DFT results

formula  symmetry  case  functional  remark  cell volume per atom [Å³ per atom]  measured
NaSbF6  Fm-3m  -  GGA-PBEsol  -  18.7  volume = 17.13 Å³/atom (diffraction)
BiSbS3  R3m  -  MACE-MPA-0+D3(BJ) (machine-learned potential)  -  24.8  -
GaBPSb  Pmm2  -  MACE-MPA-0 (machine-learned potential)  -  18.9  -
KLaTi2O6 (potassium lanthanum titanium oxide)  Amm2, no. 38  +3% uniaxial strain along [100]  GGA-PBEsol  -  11.9  -
GaSiGe2  P2, no. 3  -  LDA  -  17.1  -
SiGe3O8  Pmmm  -  rigid-ion Morse (force field)  -  9.1  -
AuAlSSe  Pmm2  -  PBE+D3(BJ)  -  20.7  -
CdZn3O4 (cadmium zinc oxide)  Cm, no. 8  -2% biaxial strain in the (100) plane  GGA-PBEsol  -  12.6  -
SnGe2SeTe2  P3m1  -  rev-vdW-DF2  -  27.6  -
Pb8Cd2S5Te5  Cm, no. 8  +2% uniaxial strain along [100]  SevenNet-0 (machine-learned potential)  -  31.1  -
Mo3ReS8 (molybdenum rhenium sulfide)  Imm2, no. 44  +1% biaxial strain in the (010) plane  PBE+D3(BJ)  -  17.4  -
LiAgNiTe2 (lithium silver nickel telluride)  C2/m, no. 12  -  GGA-PBEsol  -  24.2  -
Al4AsN3  Cm, no. 8  -  GGA-PBEsol  -  13.0  -
LaPt3B  P6/mmm  -0.8% biaxial strain in the (0001) plane  GGA-PBEsol  -  16.5  -
GaAl3N4  P-4m2  -3.6% biaxial strain in the (110) plane  BLYP  -  10.8  -
PbZrS3  P4mm  -  MACE-MPA-0 (machine-learned potential)  -  26.9  PbZrS3 (Pnma): volume = 23.63 Å³/atom (diffraction)
Pb4SSe3  Imma, no. 74  -  r²SCAN  doubtful: the cells may differ in a second way, such as a distortion that only some of them made, so their differences needn't come from the stated change  28.6  -
alpha-GaN  -  -  WC  -  11.8  volume = 11.52 Å³/atom (diffraction)
Mg-In compound MgIn3  P4/mmm, no. 123  started as P4/mmm  PBE+D3(BJ)  -  24.2  -
Pt5GaP  P4/mmm  -  PET-OMAD-S (machine-learned potential)  -  14.8  -
TaTi3Si4 (tantalum titanium silicide)  Pmmm, no. 47  -  r²SCAN  -  14.8  -
Pb2ZrHfO6 (lead zirconium hafnium oxide)  Pmm2, no. 25  -  MACE-MPA-0 (machine-learned potential)  -  14.9  -
L12-ordered AgAu3  -  +0.5% biaxial strain in the (001) plane  r²SCAN  -  17.5  -
Ti-Sn compound Ti2Sn  P63/mmc, no. 194  at 10 GPa  GGA-PBE  -  17.3  Ti2Sn (P63/mmc) at ambient pressure: volume = 17.81 Å³/atom (diffraction)